DFT results

Compound	Space group	System	measured	Method	Remark	Result
Al₂SnSe	I4̄2d	+3% (110) biaxial strain, out-of-plane dimension fixed	-	HSE06 hybrid DFT	-	calculated band gap 1.2 eV
ZrAu₅Sb	P4/mmm	same cell size and shape as ZrPt₅Sb	-	r2SCAN meta-GGA	-	phonon-limited resistivity at 300 K 21 μΩ cm
Sn₂PtSe₆	P3̄1m	-	-	DFT-LDA	-	bulk modulus 37 GPa
Ta₅Pt	C2/m	-	-	SevenNet-0 (machine-learned potential)	-	bulk modulus 209 GPa
Mo₂Pt₃Ni	P6̄m2	-	-	PET-OMat-S (machine-learned potential)	without LO-TO splitting	top optical phonon 228 cm-1
V₂WMo₂	R3̄m	-	-	SCAN	-	density of states within about 0.2 eV of the Fermi level 0.559 states/eV per atom
Fe₃Ge	Fm3̄m	(110) biaxial strain, ε = +2%	-	DFT (PBEsol)	without LO-TO splitting	top optical phonon 271 cm-1
magnesite (MgCO₃)	-	ε_[11̄00] = -3%, uniaxial	unstrained MgCO3 (calcite type, R-3c): a = 4.635, c = 15.034 Å (300 K, hexagonal setting, energy-dispersive powder XRD); unstrained MgCO3 (magnesite, R-3c): density 3.01 g/cm³ (at STP)	r2SCAN meta-GGA	-	lattice constant a 4.540 Å; lattice constant c 15.03 Å; density 3.074 g/cm³; mean distance to the nearest neighbour 1.442 Å; shortest distance from Mg to its first shell of neighbours 2.063 Å; longest distance from Mg to its first shell of neighbours 2.104 Å
MgCu5	P6/mmm	-	-	DFT (PBEsol)	-	calculated band gap 0.0 eV
NbTaAl₂	Cmmm	-	-	HSE06 hybrid DFT	-	volume 17 Å³/atom
Mo4AlGeC2	P-6m2	-	-	r2SCAN+SOC	-	volume 13 Å³/atom
PbSi₃CGe₃	Amm2	-	-	DFT-LDA	-	volume 19 Å³/atom